Simulation summary

Ga$_{3}$Zn$_{3}$Cd$_{2}$ (R32) by SG4 -> average DOS within approximately ±0.2 eV of the Fermi level 0.344 states/eV per atom
ScNb2O6 (P21), +1% uniaxial strain along [100] by r2SCAN -> cell volume per atom 11.9 Å³ per atom
MgRbSb (P4/nmm) by rSCAN -> directionally averaged hole effective mass (harmonic mean) 0.525 m0
Fr4HgP2 (R-3m) by PBEsol -> directionally averaged hole effective mass (harmonic mean) 0.820 m0, Hill-averaged shear modulus G$_{H}$ 6.45 GPa, E$_{VRH}$ 16.81 GPa, c$_{11}$ 23.95 GPa, c$_{12}$ 10.10 GPa
CuMn$_{7}$N$_{2}$ (P4/mmm) by PBEsol (remark: doubtful: the cell isn't fully relaxed) -> total magnetic moment per atom 0.40 μB/atom
dimagnesium iron hexahydride (Mg$_{2}$FeH$_{6}$) (Fm$\bar{3}$m), +4.5% shear strain between [110] and [001] by GW (G0W0@PBE) -> theoretical smallest direct gap 2.951 eV
Hf3Ti2S5Se5 (Cm) by HISS -> theoretical VBM–CBM gap 1.02 eV
Ni$_{4}$Ti$_{4}$GeSi$_{3}$ (Pm), -1% uniaxial strain along [100] by PET-OMat-S (machine-learned potential) -> energy difference ΔE with respect to the unstrained lattice 0.760 meV/atom, uniaxial stress (tension positive) -1.829 GPa
C$_{6}$H$_{4}$Br$_{2}$O$_{2}$Te (Pc) by r2SCAN+D3(BJ) -> cell volume per atom 14.5 Å³ per atom
La$_{4}$AsS$_{3}$ (R$\bar{3}$m) by PBEsol (remark: doubtful: differences from other cells or methods may come from unequal k-meshes, smearings or other settings) -> average DOS within approximately ±0.2 eV of the Fermi level 0.451 states/eV per atom
cubic lanthanum aluminium oxide by PET-OMat-S (machine-learned potential) -> lowest optical phonon frequency at Γ (imaginary shown as negative) 134.1 cm^-1
Ti2FeCu (P4/mmm) by MACE-MPA-0 (machine-learned potential) -> c$_{44}$ 51.64 GPa, VRH Poisson's ratio 0.350, longitudinal sound velocity v$_{l}$ (polycrystalline) 5.348 km/s, S-wave velocity of the polycrystalline material 2.568 km/s, elastic Debye temperature θ$_{D}$ 359.9 K
Hg$_{2}$MgS$_{3}$ (Cc) by PET-OMat-S (machine-learned potential) -> Hill-averaged shear modulus G$_{H}$ 17.71 GPa, E$_{VRH}$ 47.62 GPa, maximum zone-centre vibrational frequency of the computational cell 331.1 cm^-1, relative energy vs. Imm2 ordering 0.072 meV/atom, VRH Poisson's ratio 0.344, longitudinal sound velocity v$_{l}$ (polycrystalline) 3.634 km/s
YSc2Hf3N6 (C2/m), +1% biaxial strain in the (010) plane by PET-OMAD-S (machine-learned potential) -> cell volume per atom 11.9 Å³ per atom
Hf$_{7}$Pb$_{2}$O$_{16}$ (R$\bar{3}$) by HSE06 -> theoretical smallest direct gap 4.859 eV
TaPbNO$_{2}$ (P4mm), on the lattice of CaTaNO2 by TASK (remark: doubtful) -> CBM effective mass 0.60 m0
In2Al4PSb5 (P3m1) by PET-MAD-S 1.6 (machine-learned potential) -> cell volume per atom 29.6 Å³ per atom
C$_{7}$H$_{4}$NiO$_{2}$S$_{7}$ (C2/c), at 2 GPa by HSE06+D3(BJ) -> theoretical VBM–CBM gap 0.80 eV
SrPd5Ga2 (Immm), -2.4% biaxial strain in the (100) plane by HSE06 -> cell volume per atom 17.7 Å³ per atom
Ge$_{2}$Sb$_{2}$Se$_{5}$ (Cm), +1% uniaxial strain along [100] by evGW0@r2SCAN -> theoretical VBM–CBM gap 0.18 eV
VMoHfS$_{6}$ (P312) by r2SCAN+rVV10 -> theoretical VBM–CBM gap 0.00 eV
InCd$_{3}$ (Pm$\bar{3}$m) by WC (remark: without LO-TO splitting) -> ω$_{max}$(Γ) 130 cm^-1
MoHf$_{7}$ (I4/mmm) by PET-OMat-S (machine-learned potential) -> lowest optical phonon frequency at Γ (imaginary shown as negative) -47.36 cm^-1
SnFe$_{3}$ (P6$_{3}$/mmc) by HSE06 (remark: doubtful) -> cell volume per atom 14.8 Å³ per atom; vs experiment: volume = 13.98 Å³/atom (diffraction)